- trilayer nickelate Ni₃La₄O₈: GGA-PBEsol (remark: doubtful) volume 13.2 Å³ per atom [observed: volume = 13.72 Å³/atom (diffraction)]